Crystal, Symmetry, Case, Theory, Remark, Result, lab value
tetragonal Ag2BeSnTe4, I-4, "gap: HSE06, wavelength: 589, thickness: 500", "an independent-particle absorption spectrum with spin-orbit coupling (r2SCAN, with HSE06's shift)", -, theoretical height of the onset of absorption above the band gap with spin-orbit coupling 0.21 eV; refractive index at 589 nm with spin-orbit coupling 3.28; birefringence at 589 nm with spin-orbit coupling 0.665, -
hexagonal CsSc(SeO3)2, P6_3, -, HSE06, -, theoretical least direct gap 5.85 eV, "CsSc(SeO3)2 (Pnma): optical gap 5.2 eV (298 K, UV-vis diffuse reflectance)"
triclinic Ag2CdZn3Ga2S8, P1, -, HSE06, -, theoretical least direct gap 2.66 eV; theoretical band gap with spin-orbit coupling 2.66 eV, -
orthorhombic Sc2Co5B4(111) slab, Fmmm, non-spin-polarized, r2SCAN, -, work function 3.96 eV, -
orthorhombic SrMgO2, Pnma, -, HSE06, -, net moment 0.00 μB/atom, -
hexagonal TiNbN2(10-13) slab, P6_3/mmc, -, r2SCAN, -, surface energy 1.92 J/m2, -
hexagonal Er2MnIr3, P6_3/mmc, -, r2SCAN, 4f moments left out, net moment 0.00 μB/atom, -
tetragonal Ba2MgTi3O9, P4/mmm, -, r2SCAN+rVV10, -, net moment 0.00 μB/atom, -
YAgTe2, P-421m, -, r2SCAN, -, density 6.27 g/cm³; energy above competing phases 5 meV/atom; cohesive energy 3.98 eV/atom, "density 6.45 g/cm³ (tetragonal, AgGdTe2 type, X-ray)"
MgHgZn2Se4, I-42m, -, a search for surface states (r2SCAN+rVV10), may differ on a face or cut of like energy, theoretical reach of empty surface states into the gap 0.00 eV; theoretical reach of filled surface states into the gap 0.10 eV; theoretical part of the gap that surface states fill 0.10 eV, -
monoclinic Sr6Y2Al4O15, C2, -, r2SCAN, -, shear modulus 59 GPa; Young's modulus 148 GPa, -
triclinic MnAl3, P-1, -, r2SCAN, -, energy of formation -0.12 eV/atom, MnAl3 (phase not stated): formation enthalpy -15.3 kcal/mol (298 K)
orthorhombic CdZn4Se4S, Imm2, -, HSE06, -, theoretical least direct gap 2.36 eV, -
monoclinic HfTa11Si24, C2, -, r2SCAN, -, net moment 0.00 μB/atom, -
rhombohedral Ta6Ni7, R-3m, -, r2SCAN, -, net moment 0.00 μB/atom, -
rhombohedral calcium cyanate, R3c, -, r2SCAN+rVV10, -, volume 10.8 Å³/atom, -
hexagonal Ba2Zn6Ge3(10-10) slab, P-62m, -, r2SCAN, "on (10−10), N next to Ba, H to Ba and Ge", barrier to splitting adsorbed NH3 in r2SCAN 1.17 eV; barrier to splitting gaseous NH3 in r2SCAN 0.41 eV; transition-state energy for splitting NH3 in r2SCAN 0.408 eV, -
monoclinic AuO, C2/m, -, r2SCAN+rVV10, -, energy of formation -0.08 eV/atom, -
wurtzite ZnSe, P63mc, Cu on Zn's site, "r2SCAN, against HSE06's band edges", -, "defect's acceptor level, above the valence-band top 1.09 eV; defect's deepest level, from the nearer band edge 1.09 eV", -
triclinic Zr7N8(1-11) slab, P-1, -, r2SCAN, -, work function 2.48 eV, -
orthorhombic ScFeB2, Pnma, non-spin-polarized, r2SCAN, -, density 5.08 g/cm³; cohesive energy 5.82 eV/atom; states at Fermi level 0.562 per eV per atom, -
Mg4PdGa3, Pmm2, -, r2SCAN, -, energy of formation -0.31 eV/atom, -
orthorhombic ZrGe3, Cmcm, -, r2SCAN+rVV10, -, bulk modulus 111 GPa, -
Tl2ZnGeTe4, I-42m, -, r2SCAN+rVV10, -, energy of formation -0.33 eV/atom, -
tetragonal calcium tetraboride(101) slab, P4/mbm, -, r2SCAN+rVV10, -, surface energy 2.32 J/m2, -
hexagonal Er3CuSnS7, P6_3, -, r2SCAN+rVV10, -, density 6.12 g/cm³; energy above competing phases 16 meV/atom, -
tetragonal Sc5Cu2(001) slab, I4/mmm, -, r2SCAN, -, surface energy 1.18 J/m2, -
rhombohedral Hf5Al2C3, R-3m, F at an interstitial site (F_{i}), r2SCAN, -, binding energy of one added F atom 3.81 eV; volume that one added F atom takes up 2.7 Å³; change of the cell's net moment with one F atom added 0.00 μB, -
orthorhombic lead zirconium oxide, Pbam, Cu at an interstitial site (Cu_{i}), r2SCAN, -, volume that one added Cu atom takes up 13.0 Å³; change of the cell's net moment with one Cu atom added 0.00 μB, -
hexagonal LiAuGa, P6_3/mmc, -, r2SCAN, -, energy of formation -0.49 eV/atom, -
tetragonal CsPb2Cl5, -, -, r2SCAN+rVV10, -, net moment 0.00 μB/atom, -
monoclinic Sc5AsS4, C2/m, -, r2SCAN+rVV10, -, energy of formation -2.05 eV/atom, -